{"formula": "diamond-cubic Ge", "sg": "Fd-3m", "xc": "PBE0", "theoretical bandgap [eV]": 1.30}
{"formula": "Tm2ZnS4", "sg": "Pnma", "xc": "LAK", "formation energy [eV per atom]": -2.00}
{"formula": "CeCo3B2", "sg": "P6/mmm", "xc": "r2SCAN+D4", "formation energy [eV per atom]": -0.41}
{"formula": "Ag5IO6", "sg": "R-3c", "xc": "vdW-DF3-opt2", "lattice parameter a [Å]": 5.894, "c-axis lattice parameter [Å]": 32.731, "measured": "a = 5.937, c = 32.147 Å (diffraction)"}
{"formula": "cattierite (CoS2)", "xc": "LDA", "G_iso [GPa]": 104, "isotropic Young's modulus [GPa]": 258, "Poisson's ratio of a randomly oriented polycrystal": 0.240, "elastic constant C11 [GPa]": 352, "elastic constant C12 [GPa]": 71.7, "elastic constant C13 [GPa]": 71.7}
{"formula": "GdSi", "sg": "Pnma", "xc": "AM05", "local spin moment on Gd [μB]": 7.01}
{"formula": "spessartine garnet Mn3Al2Si3O12", "xc": "r2SCAN", "G_iso [GPa]": 93.5, "isotropic Young's modulus [GPa]": 239, "Poisson's ratio of a randomly oriented polycrystal": 0.277, "elastic constant C11 [GPa]": 307, "elastic constant C12 [GPa]": 114, "elastic constant C13 [GPa]": 114, "measured": "shear modulus = 93.35 GPa (garnet, 298 K, Hill average from single-crystal constants, resonance), Poisson's ratio = 0.274 (garnet, 298 K, Hill average from single-crystal constants, resonance), C11 = 309.5 GPa (spessartite, garnet, single crystal, 298 K, 95 mol% spessartite), C12 = 113.5 GPa (spessartite, garnet, single crystal, 298 K, 95 mol% spessartite)"}
{"formula": "K3B6O10Cl", "sg": "R3m", "xc": "r2SCAN", "formation energy [eV per atom]": -2.55}
{"formula": "gamma-TiAl", "sg": "P4/mmm", "xc": "revTPSS", "mean atomic volume [Å³ per atom]": 15.9}
{"formula": "CuV2S4", "sg": "Fd-3m", "xc": "BEEF-vdW", "local spin moment on Cu [μB]": 0.11, "local spin moment on V [μB]": 1.48}
{"formula": "zinc-blende HgSe", "sg": "F-43m", "xc": "rev-vdW-DF2", "remark": "without LO-TO splitting", "maximum zone-center phonon frequency (no LO-TO splitting) [cm-1]": 117, "measured": "highest zone-centre phonon = 133 cm⁻¹ (90 K, Raman scattering)"}
{"formula": "monoclinic NaNiO2", "xc": "r2SCANh", "B0 [GPa]": 134, "measured": "bulk modulus = 119.6 GPa (monoclinic Jahn-Teller distorted layered, 290 K, high-pressure neutron powder diffraction)"}